Q: What does GGA-PBEsol give for CeIrAs (P63/mmc)?
A: The calculated bandgap energy is 0.00 eV.

Q: What does GGA-PBEsol give for PdCo5Al6 (C2/m)?
A: The E_form is -0.63 eV/atom.

Q: What does GGA-PBEsol give for CdZnS2 (Pm) (+0.75% biaxial strain in the (001) plane)?
A: The distance from cadmium to the furthest atom in its first coordination sphere is 2.537 angstrom and the lattice strain perpendicular to the (001) planes is -0.586 %.

Q: What does GGA-PBEsol give for PdAu2In3 (R3m) (pressurized to 2 GPa)?
A: The density of states N(E) averaged over approximately EF ± 0.2 eV is 0.393 states/eV per atom.

Task: estimate the WC result for W2MoSi6 (C222).
Answer: E_form -0.41 eV/atom

Q: What does GGA-PBEsol give for Mg2GeSiN4 (Pc) (uniaxial strain ε = +3.6% along [100])?
A: The average electron effective mass is 0.29 m_e.

Q: What does PBE+U give for Gd2PtIn8 (P4/mmm)?
A: The E_form is -0.43 eV/atom.

Q: What does HSE06@PBE give for ordered In0.5Ga1.5O3 (Cm) (uniaxial strain ε = -2% along [100])?
A: The calculated bandgap energy is 3.33 eV.
In experiments on In0.5Ga1.5O3 (alloy, monoclinic beta-Ga2O3 type (dominant), C2/m), the band gap is 4.55 eV (film).

Task: estimate the GGA-PBEsol result for α-NaH2N (Fddd) (+4.5% uniaxial strain along [001]).
Answer: lowest zone-center optical phonon frequency (negative if imaginary) -31.26 cm^-1, ⟨ε∞⟩ 2.586 and isotropically averaged refractive index n(λ → ∞) 1.608

Q: What does PET-MAD-S 1.6 (machine-learned potential) give for SnSi3CGe3 (Cm)?
A: The G_VRH is 52.77 GPa, the Hill Young's modulus EH is 131.9 GPa, the Poisson's ratio (Voigt–Reuss–Hill average) is 0.250, the Vickers hardness (empirical model) is 7.968 GPa, the longitudinal sound speed in the polycrystalline material is 5.859 km s⁻¹ and the aggregate shear-wave velocity VS is 3.383 km s⁻¹.

Task: estimate the GFN1-xTB (tight binding) result for Al4P3As (R3m).
Answer: lowest zone-center optical phonon frequency (negative if imaginary) 55.26 cm^-1

Q: What does SevenNet-0 (machine-learned potential) give for rock-salt ScSb (Fm-3m) (-2% uniaxial strain along [001]) (remark: without LO-TO splitting)?
A: The highest-frequency Γ mode without LO–TO splitting is 156 cm^-1.

Q: What does rigid-ion Morse (force field) give for anatase TiO2 ([100]–[001] shear strain: +1.5%) (remark: without LO-TO splitting)?
A: The highest-frequency Γ mode without LO–TO splitting is 776 cm^-1.
As measured, unstrained TiO2 (anatase, I41/amd) has a highest zone-centre phonon of 639 cm⁻¹ (powder, Raman).

Task: estimate the GGA-PBE result for ordered Zr0.5Ti0.5O2 (Pmmm) (uniaxial strain ε = +2% along [001]) (remark: doubtful).
Answer: average electron effective mass 1.11 m_e

Task: estimate the r²SCAN result for WAsI (P-6m2) (remark: doubtful: it includes the strain energy of another functional's geometry).
Answer: E_form 0.47 eV/atom

Task: estimate the PET-OMat-S (machine-learned potential) result for Ni2AgCu3 (Pm) ((001) biaxial strain, ε = +2.4%).
Answer: mean atomic volume 12.8 Å³/atom

Q: What does MACE-MPA-0 (machine-learned potential) give for K2Sb2HfS6 (P-3)?
A: The mean atomic volume is 28.0 Å³/atom.

Task: estimate the GGA-PBEsol result for TiMoN2 (P4/mmm) (remark: without LO-TO splitting).
Answer: highest-frequency Γ mode without LO–TO splitting 525 cm^-1

Task: estimate the r²SCAN result for TaNbMo2Co8 (P3m1) (uniaxial strain ε = -1% along [1-100]) (remark: doubtful).
Answer: energy difference ΔE with respect to the unstrained lattice 0.962 meV/atom and uniaxial stress σ (positive in tension) -2.352 GPa

Q: What does PET-OMat-S (machine-learned potential) give for HfNbO4 (P-4m2) (+1% uniaxial strain along [001])?
A: The mean atomic volume is 11.2 Å³/atom.

Q: What does GGA-PBE give for CuGaAsCl (I212121) (-0.8% biaxial strain in the (100) plane)?
A: The distance from gallium to the furthest atom in its first coordination sphere is 2.626 angstrom and the lattice strain perpendicular to the (100) planes is 0.747 %.

Q: What does GGA-PBEsol give for Li4MnCo3O8 (R-3m) (-3% biaxial strain in the (0001) plane)?
A: The calculated bandgap energy is 0.00 eV.

Q: What does PET-OMAD-S+D3(BJ) (machine-learned potential) give for AuAlTeSe (Pmm2) (at 8 GPa)?
A: The mean atomic volume is 19.8 Å³/atom.

Q: What does r²SCAN give for V2GeO4F2 (Pnma) ((100) biaxial strain, ε = +1%)?
A: The mean atomic volume is 11.4 Å³/atom.
Experimentally, unstrained V2GeO4F2 (Pnma) has a volume of 11.33 Å³/atom (diffraction).